DFT results

LAK run on Pt2S4SeSn2Te3, two-dimensional (2D) nanosheet (remark: doubtful) finished: ionization potential = 4.7 eV
rev-vdW-DF2 run on BN [Fmm2], sheet, 3 layers finished: ionization potential = 5.9 eV
PBE run on rhombohedral Al4As4GaSb(11-20) slab [No. 160], 4.1 Å thick film finished: ionization potential = 5.4 eV
SCAN run on monoclinic NaSbO2 (sodium antimonite) [No. 15], (110)-oriented surface, 9.2 Å thick film finished: ionization potential = 4.2 eV
HSE06@PBE run on orthorhombic LiP5(100) slab [No. 33], 15.7 Å thick film finished: ionization potential = 4.9 eV
r2SCAN run on trigonal BInPSb(11-20) slab [No. 156], 7.8 Å thick film finished: ionization potential = 4.9 eV
PW91 run on B4 magnesium selenide(11-20) slab, 8.4 Å thick film finished: ionization potential = 6.4 eV
r2SCAN run on PtS4Se2Zr2, two-dimensional (2D) nanosheet finished: ionization potential = 6.4 eV
PBE+D3(BJ) run on monoclinic MoS2Se2W [No. 8], two-dimensional (2D) nanosheet, 2-layer (remark: doubtful) finished: ionization potential = 5.1 eV
HSE06 run on rhombohedral LiGaSe2 (lithium gallium selenide) [No. 160], (11-20)-oriented surface, 16.2 Å thick film finished: ionization potential = 6.1 eV
r2SCAN run on tetragonal Cd2SSe(110) slab [No. 123], 5.5 Å thick film finished: ionization potential = 5.5 eV
LDA run on InAl2BP4 [P3m1], (11-20) surface, 3.8 Å film finished: ionization potential = 5.3 eV
PBEsol run on orthorhombic CdMnTe3Zn(010) slab [No. 44], 4.4 Å thick film finished: ionization potential = 4.7 eV
PBE run on Zr4CAs4 [I4/mmm], (100) surface, 9.3 Å film finished: ionization potential = 4.4 eV
PBE run on Sc2InN3 [C2/m], (100) surface, 13.6 Å film finished: ionization potential = 3.9 eV
r2SCAN+D4 run on CsNiCl3-type cesium cadmium bromide(10-10) slab, 19.8 Å thick film finished: ionization potential = 6.1 eV
r2SCAN+D3(BJ) run on rock-salt lithium iodide(110) slab, 8.5 Å thick film finished: ionization potential = 6.3 eV; vs expt.: LiI (Fm-3m): ionisation energy = 7.3 eV (photoemission threshold)
HSE06@PBE run on orthorhombic AlGa2N3(010) slab [No. 44], 9.5 Å thick film finished: ionization potential = 6.8 eV
HSE06 run on trigonal AlAs3GaIn(11-20) slab [No. 156], 4.2 Å thick film finished: ionization potential = 5.8 eV
PBEsol run on rhombohedral Mg2O8Pt3(0001) slab [No. 166], 9.7 Å thick film finished: ionization potential = 7.1 eV
r2SCAN+rVV10 run on alpha-ytterbium dihydride(100) slab, 11.3 Å thick film (remark: 4f levels left out) finished: ionization potential = 5.8 eV
RPBE run on Mg5ZnO6 [C2/m], (100) surface, 6.3 Å film finished: ionization potential = 4.7 eV
rVV10 run on rutile (titanium dioxide), (110)-oriented surface, 9.7 Å thick film finished: ionization potential = 7.5 eV; vs expt.: ionisation energy = 8.2 eV ((110) face)
r2SCAN run on chalcostibite copper antimony disulfide(100) slab [No. 62], 9.0 Å thick film finished: ionization potential = 5.1 eV; vs expt.: CuSbS2 (Pnma): ionisation energy = 4.98 eV (thermally treated, after in vacuo surface cleaning, residual Na and oxide, XPS)